Simulation summary

KAgTlAlS₄ (I4̄, no. 82) | HSE06 | volume: 26.3 Å³/atom
Bi₂SbS₄ (Imma, no. 74), ε_[100] = +1%, uniaxial | r2SCAN | volume: 26.6 Å³/atom
Cu2Al3 (I4/mmm) | MACE-MPA-0 (machine-learned potential) | volume: 14.1 Å³/atom
Ag₅SbO₄Se (P4/nmm, no. 129) | r2SCAN | volume: 17.3 Å³/atom
SrMgGa₄ (P6/mmm, no. 191) | r2SCAN | volume: 21.3 Å³/atom
Bi5GeS4 (I4/m) | revTPSS | volume: 25.7 Å³/atom
Ag₂GeTe₃ (Cmc2₁, no. 36), biaxially strained by -1.5% in the (100) plane | PBEsol | volume: 29.9 Å³/atom
BaSrY₂O₅ (P1̄, no. 2), P1̄ site ordering, fraction of unlike pairs = 100% | PBEsol | volume: 16.3 Å³/atom
CrPt (P4/mmm, no. 123), ε_[001] = -3%, uniaxial | PET-OMat-S (machine-learned potential) | volume: 13.4 Å³/atom
MnCdAl₂ (I4/mmm, no. 139) | SevenNet-0 (machine-learned potential) | volume: 16.4 Å³/atom
MnNi₇ (R3̄m, no. 166) | PBEsol | volume: 10.6 Å³/atom
Co5Al (P-62m) | MEAM (force field) | volume: 11.6 Å³/atom
WTa₅Ag₂ (P4̄m2, no. 115) | rMS-RPBEl | volume: 17.3 Å³/atom
ZnCd₃S₄ (P4̄3m, no. 215) | LDA | volume: 22.6 Å³/atom
Mg₂Hg₂STe₃ (R3m, no. 160) | r2SCAN | volume: 32.0 Å³/atom
Sr₁₂Ag₂TlIn (Cmmm, no. 65) | PBEsol | volume: 41.1 Å³/atom
YPt₂B₂C (I4/mmm, no. 139), ε_[001] = -2%, uniaxial | PET-OMat-S (machine-learned potential) | volume: 12.9 Å³/atom
Hf₃AgCu₂Zn₃ (P6̄2m, no. 189) | r2SCAN | volume: 16.4 Å³/atom
BaBiCuTe3 (Cmcm) | WC | volume: 30.7 Å³/atom
TaNbO5 (Pm), +1.6% biaxial strain in the (001) plane | PET-OMat-S (machine-learned potential) | volume: 14.6 Å³/atom
Mg₂PN₃ (Cmce, no. 64) | PET-OMat-S (machine-learned potential) | volume: 10.4 Å³/atom; vs measured: Mg2PN3 (Cmc21): volume 10.87 Å³/atom (diffraction)
GeSeO (P31) | PBEsol | volume: 20.7 Å³/atom
CrZr₂NbN₄ (I4̄m2, no. 119) | PET-OMat-S (machine-learned potential) | volume: 11.2 Å³/atom
Pb₂NbTaO₆ (P4/mmm, no. 123), under 12 GPa | r2SCAN | volume: 12.7 Å³/atom
Sc₂FeAl₄Si₂ (I4/mmm, no. 139) | vdW-DF-cx | volume: 16.4 Å³/atom
Hg₂Zn₅O₇ (I4̄m2, no. 119) | PBEsol | volume: 13.1 Å³/atom
BaSrLuFeO₆ (F4̄3m, no. 216) | MACE-MPA-0 (machine-learned potential) | volume: 13.7 Å³/atom
KBr₃ (R3̄m, no. 166) | MACE-MPA-0 (machine-learned potential) | volume: 49.0 Å³/atom
RbPbRhF₆ (F4̄3m, no. 216) | PET-OMat-S (machine-learned potential) | volume: 15.7 Å³/atom
Mn₂₃C₆ (Fm3̄m, no. 225), under 3 GPa | PBEsol (remark: doubtful) | volume: 9.2 Å³/atom; vs measured: Mn23C6 (Fm-3m) at ambient pressure: volume 10.25 Å³/atom (298 K, diffraction)
TaPt₅ (P4/mmm, no. 123) | r2SCAN | volume: 15.7 Å³/atom
LiC₂Se₂ (C2/m, no. 12) | PBEsol | volume: 20.3 Å³/atom